{"compound": "Hf₂MoTl intermetallic", "space_group": "Cmmm, no. 65", "method": "PBEsol", "volume [Å³ per atom]": 19.7}
{"compound": "Mg2AgAlTe4", "space_group": "I-42m", "method": "DD-PBE0", "computed smallest direct gap [eV]": 2.715}
{"compound": "KBaSb", "space_group": "F-43m", "method": "PBEsol", "lowest optical phonon at the zone centre (negative if imaginary) [cm⁻¹]": 93.66, "mean electronic relative permittivity": 6.262, "mean lattice thermal conductivity at 300 K [W/(m K)]": 2.655, "mean lattice thermal conductivity at 300 K with a single isotope of each element [W/(m K)]": 2.664, "long-wavelength refractive index (mean over directions)": 2.502, "birefringence (extraordinary less ordinary index)": 0.000}
{"compound": "Be₂HgZnTe₄ (beryllium mercury zinc telluride)", "space_group": "Pmm2, no. 25", "method": "HSE06", "density [g/cm³]": 6.133, "mean distance to the nearest neighbour [Å]": 2.539, "lattice constant a [Å]": 4.203, "lattice constant b [Å]": 8.418, "lattice constant c [Å]": 6.079, "mean distance from the Be site to its 4 nearest neighbours [Å]": 2.485}
{"compound": "Sc2Si", "space_group": "Cmcm", "system": "on the lattice of Y2Si", "method": "HSE06", "computed band gap [eV]": 0.00}
{"compound": "RbLiZnO₂ (rubidium lithium zinc oxide)", "space_group": "I-4m2, no. 119", "method": "r2SCAN", "computed smallest direct gap [eV]": 2.946}
{"compound": "CrSi2-type Ge₂Ta", "system": "pressure: 10 GPa", "experiment": "Ge2Ta (P6222) at ambient pressure: volume = 15.79 Å³/atom (diffraction)", "method": "rVV10", "volume [Å³ per atom]": 15.8}
{"compound": "La3YS6", "space_group": "P3m1", "method": "r2SCAN", "lattice constant a [Å]": 4.585, "lattice constant c [Å]": 14.31, "density [g/cm³]": 4.448, "mean distance to the nearest neighbour [Å]": 2.837}
{"compound": "In2GaAlP4", "space_group": "P3m1", "system": "at 4 GPa", "method": "r2SCAN", "lowest optical phonon at the zone centre (negative if imaginary) [cm⁻¹]": 45.03}
{"compound": "RuCo₂Ni₂ intermetallic", "space_group": "R-3m, no. 166", "system": "(0001) plane strained biaxially by +1.6%, remaining dimensions unchanged", "method": "SCAN+rVV10", "net moment [μB per atom]": 1.00}
{"compound": "Ba2LuSbO6", "space_group": "Fm-3m", "method": "DD-r2SCANH", "computed smallest direct gap [eV]": 6.380}
{"compound": "RuIrGa2", "space_group": "P4/mmm", "method": "LAK", "volume [Å³ per atom]": 14.1}